Computed values

At the DFT-LDA level, B2 ScCd (space group #221) shows a cell volume per atom of 20.4 Å3/atom.
When CsO (Immm) is measured, the volume is 26.11 Å³/atom (diffraction). According to MACE-MPA-0 (machine-learned potential), cesium peroxide (space group #194) has a cell volume per atom of 28.1 Å3/atom.
According to r2SCAN+rVV10, LiMg2P2 (space group #139) has a cell volume per atom of 19.6 Å3/atom.
According to r²SCAN, CaPbF6 (space group Fm-3m) has a cell volume per atom of 20.2 Å3/atom.
At the GGA-PBE level, SnGe3O8 (space group #71) shows a cell volume per atom of 10.5 Å3/atom.
As measured, unstrained ZnTe (F-43m) has a volume of 28.22 Å³/atom (diffraction). At the Stillinger-Weber (force field) level, ZnTe (space group F-43m) (-0.5% biaxial strain in the (001) plane) shows a cell volume per atom of 28.3 Å3/atom.
At the GGA-PBEsol level, Mg3ScB8 (space group #191) shows a cell volume per atom of 9.5 Å3/atom.
According to rev-vdW-DF2, Cd2SSe (space group #115) (uniaxially strained by +1% along [001]) has a cell volume per atom of 27.7 Å3/atom.
Experiment gives unstrained ZnSe (F-43m) a volume of 22.76 Å³/atom (diffraction). At the GGA-PBE level, zinc blende ZnSe (space group #216) (+0.75% equibiaxial strain in (001)) shows a cell volume per atom of 23.9 Å3/atom.
According to GGA-PBEsol, Nb3WAl2C2 (space group P3m1) has a cell volume per atom of 14.0 Å3/atom.
As measured, CaZn2Sb2 (P-3m1) has a volume of 25.50 Å³/atom (diffraction). At the r²SCAN level, CaZn2Sb2 (space group #164) shows a cell volume per atom of 25.5 Å3/atom.
According to GGA-PBEsol, A15 Mo3Al (space group #223) (under 6 GPa) has a cell volume per atom of 14.5 Å3/atom.
When unstrained NiB (Cmcm) is measured, the volume is 8.02 Å³/atom (diffraction). At the r²SCAN level, CrB-type nickel monoboride (-2.4% equibiaxial strain in (100)) shows a cell volume per atom of 7.7 Å3/atom.
According to Stillinger-Weber (force field), ZnCdSe2 (space group #8) has a cell volume per atom of 25.1 Å3/atom.
Experimentally, unstrained SiC (P63mc) has a volume of 10.34 Å³/atom (diffraction). At the GGA-PBEsol level, wurtzite silicon carbide (uniaxially strained by +2.4% along [0001]) shows a cell volume per atom of 10.6 Å3/atom.
At the PBE+D4 level, B3 beryllium sulfide shows a cell volume per atom of 14.1 Å3/atom.
According to r2SCAN+rVV10, NaTlSe2 (space group #166) has a cell volume per atom of 24.9 Å3/atom.
According to GGA-PBEsol, Ga2NP (space group #160) has a cell volume per atom of 15.5 Å3/atom.
According to GGA-PBE, GeSiC2 (space group #160) (+0.8% equibiaxial strain in (0001)) has a cell volume per atom of 12.1 Å3/atom.
Experiment gives BP (F-43m) a volume of 11.68 Å³/atom (diffraction). According to CHGNet 0.3.0 (machine-learned potential), wurtzite BP (space group P63mc) has a cell volume per atom of 11.7 Å3/atom.
In the lab, MgTe (P63mc) shows a volume of 32.42 Å³/atom (diffraction). According to GGA-PBEsol, magnesium telluride (space group #216) has a cell volume per atom of 33.4 Å3/atom.
As measured, IrGa (Pm-3m) has a volume of 13.55 Å³/atom (diffraction). At the GGA-PBEsol level, CsCl-type IrGa (space group #221) shows a cell volume per atom of 13.8 Å3/atom.
Experiment gives ZnO (P63mc) a volume of 11.90 Å³/atom (298 K, diffraction). According to PET-OMat-S (machine-learned potential), ZnO (space group F-43m) has a cell volume per atom of 12.4 Å3/atom.
At the r²SCAN level, InAlN2 (space group #156) shows a cell volume per atom of 12.9 Å3/atom.